Simulation summary

With DFT-PBE, we obtain for ordered Ta0.25Nb0.75Bi in No. 25 (+2% uniaxial strain along [001]) a strain-induced change in total energy of 2.105 meV atom⁻¹ and a σ_uniaxial (tensile > 0) of 1.470 GPa.
With DFT-PBEsol, we obtain for NbN in I41md a modulus of rigidity (Hill average) of 249.8 GPa, an E_Hill of 601.7 GPa, an elastic stiffness c11 of 732.6 GPa, an elastic stiffness c12 of 158.6 GPa and an elastic stiffness c13 of 154.9 GPa. In experiments on NbN (hexagonal epsilon-NbN, P63/mmc), the shear modulus is 200.5 GPa (ceramic, 300 K, ultrasonic interferometry). In experiments on NbN (ε, hexagonal, P63/mmc), the Young's modulus is 480 GPa.
With PBE+D3(BJ), we obtain for ordered W0.5Mo0.5S2 in No. 160 (-2.4% biaxial strain in the (0001) plane) a calculated energy gap of 0.90 eV. When W0.5Mo0.5S2 (R3m) is measured, the band gap is 2.2 eV (nanostructure, 1 layer, 295 K, scanning tunnelling spectroscopy).
With DFT-PBE, we obtain for LaF3 in No. 62 an atomic volume of 14.6 Å³ per atom. As measured, LaF3 (P-3c1) has a volume of 13.74 Å³/atom (diffraction).
Calculations on PbBi2TiO6 in No. 146 (-1% biaxial strain in the (0001) plane) with DFT (LDA) yield an electron band mass of 0.99 m0.
With HSE06+D3(BJ), we obtain for AgCl in No. 194 a calculated energy gap of 2.86 eV. Experimentally, AgCl (phase not stated) has a band gap of 3.2 eV (50 K).
Calculations on wurtzite MgTe with DFT-PBE yield a unit cell dimension a of 4.608 angstrom, a length of lattice vector c of 7.501 angstrom, a D_calc of 3.658 g/cm3, a mean nearest-neighbor separation of 2.817 angstrom and a closest interatomic contact involving magnesium of 2.817 angstrom. In experiments on MgTe (P63mc), a = 4.54, c = 7.39 Å (wurtzite, 298 K) and the density is 3.85 g/cm³ (wurtzite).
Calculations on willemite-II Si3N4 with CHGNet 0.3.0 (machine-learned potential) yield a bulk modulus K of 223 GPa. When Si3N4 (P63/m) is measured, the bulk modulus is 270 GPa (equation of state).
With GFN1-xTB (tight binding), we obtain for BN in No. 187 (+3% biaxial strain in the (0001) plane, other dimensions held) a strain-induced change in total energy of 51.20 meV atom⁻¹ and an average of the two in-plane principal stresses (tension taken as positive) of 27.45 GPa.
With DFT (LDA), we obtain for Li7TaS6 in No. 146 a hole effective mass (harmonic mean over directions) of 0.438 m0.
With DFT (LDA), we obtain for SiGe in Pmma (+1% biaxial strain in the (010) plane) a strain-induced change in total energy of 2.582 meV atom⁻¹ and an average of the two in-plane principal stresses (tension taken as positive) of 1.946 GPa.
Calculations on MoSTe in No. 160 (-0.8% biaxial strain in the (0001) plane) with DFT (LDA) yield a calculated energy gap of 0.39 eV.
With DFT-r2SCAN, we obtain for YSc2N3 in No. 164 an electron band mass of 0.22 m0.
Calculations on ZrTi3O8 in P-4m2 with GFN1-xTB (tight binding) yield a hole effective mass (harmonic mean over directions) of 3.824 m0.
With HSE06@PBE, we obtain for Ag6Al5InO12 in P-31m a calculated min. direct gap of 2.684 eV.
Calculations on Ta3Ru2 in No. 123 with DFT-PBEsol yield a density of electronic states g(E) within roughly 0.2 eV on either side of the Fermi level of 0.961 states/eV per atom.
Calculations on a 2D sheet of PtSe2 (+3% biaxial strain in its plane) with DFT-PBEsol yield an IP of 5.66 eV.
With TPSS, we obtain for GeS in No. 186 (remark: doubtful: it includes the strain energy of another functional's geometry) an E_form of -0.12 eV/atom. When GeS (Pnma) is measured, the formation enthalpy is -69 kJ/mol (298 K).
With DFT-PBEsol, we obtain for LiY3Pd2Hg2 in No. 166 a density of electronic states g(E) within roughly 0.2 eV on either side of the Fermi level of 0.778 states/eV per atom.
Calculations on RbC8 in No. 70 with DFT-PBE yield an atomic volume of 13.7 Å³ per atom.
Calculations on RuCo3Si8 in R-3m with SevenNet-0 (machine-learned potential) yield an atomic volume of 13.4 Å³ per atom.
Calculations on ScAl3O6 in No. 8 with DFT-PBEsol yield a D_calc of 3.665 g/cm3, a mean nearest-neighbor separation of 1.896 angstrom, a unit cell dimension a of 12.00 angstrom, a length of lattice vector b of 3.091 angstrom, a length of lattice vector c of 5.492 angstrom and a β angle of the conventional unit cell of 99.21 degrees.
Calculations on MnSe in R-3m (+2% biaxial strain in the (0001) plane) with WC yield a magnetic moment per atom of 0.00 μB per atom.
With DFT (LDA), we obtain for GaB2As3 in No. 156 an atomic volume of 16.3 Å³ per atom.
With PET-MAD-S 1.6 (machine-learned potential), we obtain for HfTiGeSi3 in No. 5 (+2.4% biaxial strain in the (001) plane) a strain-induced change in total energy of 13.29 meV atom⁻¹ and an average of the two in-plane principal stresses (tension taken as positive) of 5.425 GPa.
With DFT-PBE, we obtain for Hf3ZrNb2N6 in P3m1 (-2% biaxial strain in the (0001) plane) a (0001) out-of-plane strain of 1.972 %.
Calculations on YZr3 in Pm-3m with MACE-MPA-0 (machine-learned potential) yield a modulus of rigidity (Hill average) of 32.17 GPa, an E_Hill of 84.30 GPa, an elastic stiffness c11 of 97.92 GPa, an elastic stiffness c12 of 62.12 GPa, an elastic stiffness c44 of 47.61 GPa and a Poisson's ratio (Voigt–Reuss–Hill average) of 0.310.
Calculations on ordered Sn0.5Si0.5O2 in No. 3 (+2% uniaxial strain along [010]) with HSE06@PBE yield a calculated min. direct gap of 4.076 eV.
With DFT-PBEsol, we obtain for SrTiN2 in P4/nmm (at 5 GPa) a lowest optical phonon frequency at Γ (imaginary shown as negative) of 116.9 cm-1.
Calculations on YTiGe in No. 129 (-1.2% biaxial strain in the (001) plane) with MACE-MPA-0 (machine-learned potential) yield an atomic volume of 20.6 Å³ per atom. In experiments on unstrained YTiGe (P4/nmm), the volume is 20.85 Å³/atom (diffraction).
Calculations on InGaAlP3 in P3m1 with PET-OMat-S (machine-learned potential) yield a modulus of rigidity (Hill average) of 40.18 GPa, an E_Hill of 101.4 GPa, an elastic stiffness c11 of 128.6 GPa, an elastic stiffness c12 of 42.88 GPa, an elastic stiffness c13 of 36.96 GPa and an elastic stiffness c33 of 147.8 GPa.
With MACE-MPA-0+D3(BJ) (machine-learned potential), we obtain for CdZnSSe in No. 156 an atomic volume of 23.8 Å³ per atom.